With PBEsol, we obtain for tetragonal TaVN (space group No. 129) a formation energy of -1.0 eV per atom.
Calculations on Mg4SnTe4Se (space group Cm) with PET-OMat-S+D3(BJ) (machine-learned potential) yield a formation energy of -0.7 eV per atom.
With PBEsol, we obtain for triclinic SnSc₂Se₂Te₂ (space group No. 1) a formation energy of -1.0 eV per atom.
With MACE-MPA-0 (machine-learned potential), we obtain for RhAgP2O8 (space group C2/m) a formation energy of -1.6 eV per atom.
Calculations on monoclinic K₄ThS₄ (space group No. 12) with r²SCAN yield a formation energy of -1.7 eV per atom.
With r2SCAN-L, we obtain for Sc4PdPtAl2 (space group Pmm2) (remark: doubtful: it includes the strain energy of another functional's geometry) a formation energy of -0.7 eV per atom.
With PET-OMAD-S (machine-learned potential), we obtain for YBiS (space group P4/nmm) a formation energy of -1.3 eV per atom.
With PBEsol, we obtain for rhombohedral ordered IrAsTe₀.₂₅S₀.₇₅ (space group No. 146) a formation energy of -0.5 eV per atom.
With BEEF-vdW, we obtain for tetragonal MgZrHg (space group No. 129) a formation energy of -0.1 eV per atom.
With rVV10, we obtain for trigonal NbMo₃SSe₇ (space group No. 156) a formation energy of -0.7 eV per atom.
Calculations on tetragonal Nb₄Ru₂NiAl₉ (space group No. 99) with revTPSS (remark: doubtful: it includes the strain energy of another functional's geometry) yield a formation energy of -0.3 eV per atom.
With LDA, we obtain for hexagonal KBaAs (space group No. 189) (remark: doubtful: it includes the strain energy of another functional's geometry) a formation energy of -0.8 eV per atom.
Calculations on orthorhombic ruthenium tetraphosphide (RuP₄) (space group No. 20) with r²SCAN yield a formation energy of -0.5 eV per atom.
With SCAN+rVV10, we obtain for Ru3Si (space group Fm-3m) a formation energy of 0.0 eV per atom.
Calculations on orthorhombic Lu₃NbO₇ (space group No. 63) with HSE06 (remark: doubtful: it includes the strain energy of another functional's geometry) yield a formation energy of -3.4 eV per atom.
With HSE06, we obtain for tetragonal Ti₄VN₄ (space group No. 87) a formation energy of -1.7 eV per atom.
Calculations on tetragonal Mn₂HgS₂Te (space group No. 119) with PBEsol (remark: not the ground state) yield a formation energy of -0.1 eV per atom.
With PBEsol, we obtain for tetragonal MgIrLi₂ (space group No. 139) a formation energy of 0.0 eV per atom.
Calculations on Ba2AgHg4Sb3 (space group P-4m2) with r²SCAN yield a formation energy of -0.4 eV per atom.
With PBEsol, we obtain for orthorhombic PbMg₃SeTe₃ (space group No. 25) a formation energy of -0.7 eV per atom.
With HSE06, we obtain for tetragonal Hg₂Zn₅S₇ (space group No. 119) a formation energy of -0.8 eV per atom.
With SevenNet-0+D3(BJ) (machine-learned potential), we obtain for rhombohedral Pb₃Sc₄O₉ (space group No. 146) a formation energy of -2.7 eV per atom.
With r²SCAN, we obtain for rhombohedral SnSi₆C₃Ge₄ (space group No. 160) a formation energy of 0.3 eV per atom.
Calculations on rhombohedral ZrNb₂CrC₄ (space group No. 160) with PBEsol yield a formation energy of -0.5 eV per atom.
In experiments on InN (P63mc), the formation enthalpy is -4.8 kcal/mol, or -0.104 eV/atom (298 K). Calculations on rock salt indium nitride with r²SCAN yield a formation energy of 0.1 eV per atom.
Calculations on monoclinic AgIr₂Cu₂₁ (space group No. 10) with HSE06 yield a formation energy of 0.1 eV per atom.
When BaSi2 (Pnma) is measured, the formation enthalpy is -140 kJ/mol (powder, Knudsen effusion vapour pressures). Calculations on trigonal barium disilicide with PBEsol yield a formation energy of -0.4 eV per atom.
With r²SCAN, we obtain for monoclinic LuTaSe₄ (space group No. 13) a formation energy of -1.2 eV per atom.
Calculations on Mg4Zn4Se7Te (space group P3m1) with AM05 (remark: doubtful: it includes the strain energy of another functional's geometry) yield a formation energy of -0.8 eV per atom.
Calculations on orthorhombic Ag₃ClI₂ (space group No. 44) with PBEsol yield a formation energy of -0.4 eV per atom.
With RPA@r2SCAN, we obtain for RbAgSiH6 (space group P312) (remark: doubtful: it includes the strain energy of another functional's geometry) a formation energy of 0.1 eV per atom.
With AM05, we obtain for SrLa2Te2F4 (space group I4/mmm) (remark: doubtful: it includes the strain energy of another functional's geometry) a formation energy of -3.1 eV per atom.